First-principles data

compound, symmetry, measured, method, result
PbCaTe2, "P4/mmm, tetragonal", -, DFT-HSE06, calculated smallest valence-to-conduction band separation at the same k-point 1.39 eV
RuMgK2H6, "Fm-3m, cubic", -, DFT-HSE06, calculated smallest valence-to-conduction band separation at the same k-point 2.15 eV
In2Se3, "Imm2, orthorhombic", In2Se3 (phase not stated): smallest direct gap 1.42 eV (direct), DFT-HSE06, calculated smallest valence-to-conduction band separation at the same k-point 1.21 eV
WNa2O4, "C2/c, monoclinic", -, PBE0, calculated smallest valence-to-conduction band separation at the same k-point 6.23 eV; density 5.43 g/cm³
gamma-GaSe, -, band gap 2.0 eV, DFT-r2SCAN, calculated smallest valence-to-conduction band separation at the same k-point 1.59 eV
Th2SrN2F4, "I4/mmm, tetragonal", -, DFT-HSE06, calculated smallest valence-to-conduction band separation at the same k-point 4.17 eV
LaZn3P3, P63/mmc, -, DFT-HSE06, calculated smallest valence-to-conduction band separation at the same k-point 1.74 eV
rucklidgeite (Bi2PbTe4), -, -, DFT-HSE06, calculated smallest valence-to-conduction band separation at the same k-point 0.79 eV
InSrAsO, "R3m, rhombohedral", -, DFT-HSE06, calculated smallest valence-to-conduction band separation at the same k-point 1.57 eV
BeLiKF4, "P6_3, hexagonal", -, DFT-HSE06, calculated smallest valence-to-conduction band separation at the same k-point 9.37 eV
Sn4O9P2, "I-4, tetragonal", -, DFT-HSE06, calculated smallest valence-to-conduction band separation at the same k-point 3.46 eV
CdSrNa2Sb2, "Pmn2_1, orthorhombic", -, DFT-r2SCAN, calculated smallest valence-to-conduction band separation at the same k-point 0.42 eV
Cs2TeF6, Fm-3m, -, DFT-HSE06, calculated smallest valence-to-conduction band separation at the same k-point 5.55 eV
ThCr2Si2-type Cu2BaS2, -, "Cu2BaS2 (α, Pnma): band gap 2.3 eV", DFT-HSE06, calculated smallest valence-to-conduction band separation at the same k-point 1.42 eV
CsAsO2, "Ama2, orthorhombic", -, DFT-r2SCAN, calculated smallest valence-to-conduction band separation at the same k-point 4.12 eV
AlGaI2Cl2, "C2, monoclinic", -, r2SCAN+D4, calculated smallest valence-to-conduction band separation at the same k-point 3.98 eV